{"compound": "TiRh3", "space_group": "Pm-3m", "system": "gold atom occupying a rhodium lattice site (Au_{Rh}), 1/24 substitution", "method": "DFT-r2SCAN", "a [Å]": 3.829, "average nearest-neighbor distance at the 12-coordinate dopant site [Å]": 2.746, "ΔV_atom/V_atom [%]": 0.693}
{"compound": "LaNi2GeSb", "space_group": "P4/nmm", "method": "DFT-PBEsol", "a [Å]": 4.279, "cell parameter along the c axis [Å]": 9.860, "density [g/cc]": 8.289, "average nearest-neighbor distance ⟨dNN⟩ [Å]": 2.602, "mean bond length at the La site for 17-fold coordination [Å]": 3.282}
{"compound": "Al2AsSb", "space_group": "R-3m", "system": "tellurium atom occupying an antimony lattice site (Te_{Sb}), 1/13 substitution", "method": "DFT-r2SCAN", "a [Å]": 3.809, "cell parameter along the c axis [Å]": 19.83, "average nearest-neighbor distance at the 6-coordinate dopant site [Å]": 2.887, "ΔV_atom/V_atom [%]": 0.255}
{"compound": "Li4OsH6", "space_group": "R-3c", "system": "Co substituting for Os, 1 in 4", "method": "DFT-r2SCAN", "remark": "doubtful", "a [Å]": 8.102, "cell parameter along the c axis [Å]": 9.924, "ΔV_atom/V_atom [%]": -3.925}
{"compound": "SiO2", "space_group": "P2_1/c", "method": "DFT-r2SCAN", "a [Å]": 8.522, "lattice parameter b [Å]": 4.939, "cell parameter along the c axis [Å]": 9.801, "density [g/cc]": 2.336, "average nearest-neighbor distance ⟨dNN⟩ [Å]": 1.611, "cell angle beta (conventional cell) [deg]": 124.1, "observed": "SiO2 (phase not stated): density 2.65 g/cm³ (crystalline)"}
{"compound": "tetragonal MnV2O4", "space_group": "I4_1/amd", "system": "titanium atom occupying a vanadium lattice site (Ti_{V}), 1/8 substitution", "method": "DFT-r2SCAN", "remark": "not the ground state", "a [Å]": 6.044, "cell parameter along the c axis [Å]": 8.475, "average nearest-neighbor distance at the 6-coordinate dopant site [Å]": 1.986, "ΔV_atom/V_atom [%]": 1.194}
{"compound": "SnTe", "space_group": "Pnma", "method": "r²SCAN+rVV10", "a [Å]": 12.32, "lattice parameter b [Å]": 4.434, "cell parameter along the c axis [Å]": 4.750, "density [g/cc]": 6.306, "average nearest-neighbor distance ⟨dNN⟩ [Å]": 2.943, "mean bond length at the Te site for 3-fold coordination [Å]": 2.978, "observed": "SnTe (Fm-3m): density 6.452 g/cm³ (300 K)"}
{"compound": "c-Zr3N4", "method": "DFT-HSE06", "a [Å]": 6.738, "density [g/cc]": 7.160, "average nearest-neighbor distance ⟨dNN⟩ [Å]": 2.213, "mean bond length at the Zr site for 8-fold coordination [Å]": 2.337, "observed": "a = 6.74 Å (powder), density 7.15 g/cm³ (cubic (c-Zr3N4))"}
{"compound": "Ca2RuZn3", "space_group": "R-3m", "system": "europium atom occupying a calcium lattice site (Eu_{Ca}), 1/8 substitution", "method": "DFT-PBEsol", "a [Å]": 5.397, "cell parameter along the c axis [Å]": 12.98, "average nearest-neighbor distance at the 16-coordinate dopant site [Å]": 3.186, "ΔV_atom/V_atom [%]": 0.206}
{"compound": "Zr3FeSi3", "space_group": "C2/m", "system": "manganese atom occupying an iron lattice site (Mn_{Fe}), 1/6 substitution", "method": "DFT-r2SCAN", "a [Å]": 9.910, "lattice parameter b [Å]": 3.866, "cell parameter along the c axis [Å]": 12.89, "average nearest-neighbor distance at the 4-coordinate dopant site [Å]": 2.309, "ΔV_atom/V_atom [%]": 0.210}
{"compound": "La4Ni3Bi8", "space_group": "P-4m2", "system": "Sn substituting for Bi (site 2 of 4), 1 in 16", "method": "DFT-r2SCAN", "a [Å]": 4.570, "cell parameter along the c axis [Å]": 19.98, "average nearest-neighbor distance at the 8-coordinate dopant site [Å]": 3.370, "ΔV_atom/V_atom [%]": -0.428}
{"compound": "In16MgSe15", "space_group": "P3m1", "method": "r²SCAN+rVV10", "a [Å]": 8.047, "cell parameter along the c axis [Å]": 16.50}
{"compound": "Ca2LaFeO6", "space_group": "R-3", "system": "manganese atom occupying an iron lattice site (Mn_{Fe}), 1/4 substitution", "method": "DFT-r2SCAN", "remark": "not the ground state", "a [Å]": 5.833, "cell parameter along the c axis [Å]": 13.46, "average nearest-neighbor distance at the 6-coordinate dopant site [Å]": 1.885, "ΔV_atom/V_atom [%]": 0.312}
{"compound": "UOs2Si2", "space_group": "Fmmm", "system": "As substituting for Si, 1 in 16", "method": "DFT-PBEsol", "a [Å]": 5.811, "lattice parameter b [Å]": 5.824, "cell parameter along the c axis [Å]": 9.549, "average nearest-neighbor distance at the 5-coordinate dopant site [Å]": 2.429, "ΔV_atom/V_atom [%]": 0.319}
{"compound": "Nb3MoRu2", "space_group": "Cmmm", "method": "DFT-r2SCAN", "a [Å]": 4.480, "lattice parameter b [Å]": 13.48, "cell parameter along the c axis [Å]": 3.187, "density [g/cc]": 9.954, "average nearest-neighbor distance ⟨dNN⟩ [Å]": 2.736, "shortest interatomic distance [Å]": 2.723}
{"compound": "Be2SnSiAs4", "space_group": "I-4", "system": "bismuth atom occupying an arsenic lattice site (Bi_{As}), dopant: Bi, 12.5%", "method": "DFT-HSE06", "a [Å]": 5.548, "cell parameter along the c axis [Å]": 11.11, "average nearest-neighbor distance at the 4-coordinate dopant site [Å]": 2.580, "ΔV_atom/V_atom [%]": 4.522}
{"compound": "ZrNi6Si4", "space_group": "P-6m2", "system": "germanium atom occupying a silicon lattice site (Ge_{Si}) (6-fold site), dopant: Ge, 25%", "method": "DFT-r2SCAN", "a [Å]": 6.593, "cell parameter along the c axis [Å]": 3.597, "average nearest-neighbor distance at the 6-coordinate dopant site [Å]": 2.385, "ΔV_atom/V_atom [%]": 2.053}
{"compound": "Ru4Rh3Ni", "space_group": "P-6m2", "method": "DFT-PBEsol", "a [Å]": 2.682, "cell parameter along the c axis [Å]": 16.83}
{"compound": "Sc5Se4", "space_group": "I4/m", "system": "phosphorus atom occupying a selenium lattice site (P_{Se}), 1/12 substitution", "method": "DFT-r2SCAN", "a [Å]": 10.51, "cell parameter along the c axis [Å]": 3.774, "average nearest-neighbor distance at the 6-coordinate dopant site [Å]": 2.626, "ΔV_atom/V_atom [%]": -0.059}
{"compound": "Ti5Ge3", "space_group": "P-31m", "system": "bismuth atom occupying a germanium lattice site (Bi_{Ge}), 1/18 substitution", "method": "DFT-r2SCAN", "a [Å]": 7.583, "cell parameter along the c axis [Å]": 5.217, "average nearest-neighbor distance at the 11-coordinate dopant site [Å]": 2.869, "ΔV_atom/V_atom [%]": 1.460}
{"compound": "FrZnBi", "system": "(11-20) film, about 9 Å thick", "method": "DFT-PBEsol", "a [Å]": 6.115, "lattice parameter b [Å]": 8.126, "average nearest-neighbor distance ⟨dNN⟩ [Å]": 2.989, "thickness between the outermost atoms [Å]": 7.557}
{"compound": "Cr3PtN", "space_group": "Pm-3m", "system": "B substituting for N, 1 in 8", "method": "DFT-PBEsol", "a [Å]": 3.798, "average nearest-neighbor distance at the 6-coordinate dopant site [Å]": 1.940}
{"compound": "InPS2Se2", "space_group": "C2", "method": "DFT-PBEsol", "a [Å]": 8.155, "lattice parameter b [Å]": 9.164, "cell parameter along the c axis [Å]": 5.699, "density [g/cc]": 3.976, "average nearest-neighbor distance ⟨dNN⟩ [Å]": 2.186, "cell angle beta (conventional cell) [deg]": 133.8}
{"compound": "Sc5ZrRh4", "space_group": "P4/mmm", "system": "Ti substituting for Sc (site 1 of 3), 1 in 20", "method": "DFT-r2SCAN", "a [Å]": 3.212, "cell parameter along the c axis [Å]": 17.32, "average nearest-neighbor distance at the 8-coordinate dopant site [Å]": 2.714, "ΔV_atom/V_atom [%]": -0.469}